crystal & symmetry & case & theory & V/N [Å³/atom] & experiment \\
\hline
Cd$_4$HgS$_3$Se$_2$ & Imm2 & - & GGA-PBEsol & 26.1 & - \\
PbSn$_4$SeTe$_4$ & I4mm & +3% biaxial strain parallel to (100) & r2SCANh & 33.6 & - \\
RuRhAu2 & F222 & - & GGA-PBEsol & 15.1 & - \\
calcium pyroniobate & C2/m & - & GGA-PBEsol & 15.8 & Ca2Nb2O7 (Pna21): volume 12.73 Å³/atom (293 K, diffraction) \\
Ge$_3$Sn$_3$C$_2$ & R3m & - & HSE03 & 19.8 & - \\
orthorhombic barium disilicide & Pnma & -0.8% biaxial strain parallel to (010) & r2SCAN meta-GGA & 29.2 & unstrained BaSi2 (Pnma): volume 29.03 Å³/atom (diffraction) \\
WRh$_2$Cu intermetallic & I4/mmm & - & HISS & 13.4 & - \\
CuGa$_2$AsTe$_2$ & I-4m2 & - & vdW-DF2 & 29.5 & - \\
beta-GaSe & P63/mmc & - & HSE06+D3 & 25.0 & volume 24.13 Å³/atom (diffraction) \\
indium tin antimonide (In$_4$SnSb) & P4mm & - & r2SCAN meta-GGA & 27.8 & - \\
LaIn4AgS8 & R3m & - & HSE06 hybrid DFT & 24.4 & - \\
trigonal MoTa5CN5 & P3m1 & - & BEEF-vdW & 11.0 & - \\
B$_6$Sb$_5$P & P31m & - & r2SCAN meta-GGA & 16.8 & - \\
magnesium copper hafnium telluride (MgCu$_2$HfTe$_4$) & I-42m & - & HSE06 hybrid DFT & 30.3 & - \\
Sc$_4$PSb$_3$ & Cmmm & - & HSE06 hybrid DFT & 23.5 & - \\
AgYGaSn intermetallic & Pmmm & - & MACE-MPA-0 (machine-learned potential) & 22.1 & - \\
titanium hafnium antimonide (Ti$_2$HfSb) & P4/mmm & - & DFT-LDA & 18.1 & - \\
hafnium zirconium tungsten nitride (Hf$_2$ZrWN$_4$) & Pmm2 & - & PET-MAD-S 1.6 (machine-learned potential) & 11.1 & - \\
stannite Cu$_2$HgGeTe$_4$ & I-42m & - & HISS & 28.4 & - \\
Hf$_3$SeS & Cmcm & - & r2SCAN+rVV10 & 20.0 & - \\
monocalcium aluminate & P2$_1$/m & -1.6% biaxial strain parallel to (001) & r2SCAN meta-GGA & 10.1 & unstrained CaAl2O4 (P21/c): volume 12.76 Å³/atom (diffraction) \\
Mg$_2$Zn$_3$CdS$_2$Se$_4$ & P1 & - & GGA-PBEsol & 23.3 & - \\
LiCa$_4$B$_3$N$_6$ & Im-3m & - & SevenNet-0 (machine-learned potential) & 13.2 & volume 12.86 Å³/atom (diffraction) \\
AgCuHgGeS4 & I-4 & - & M06-SX & 21.5 & - \\